DFT results

## K4BeAs2 (R-3m)
PBEsol results
average volume per atom: 33.6 A^3/atom
expt.: volume = 34.33 Å³/atom (diffraction)